Formula, Symmetry, Method, Volume per atom [Å³ per atom], expt.
orthorhombic K₄ZnBi₂, C222₁, WC, 39.5, "volume 40.82 Å³/atom (293 K, diffraction)"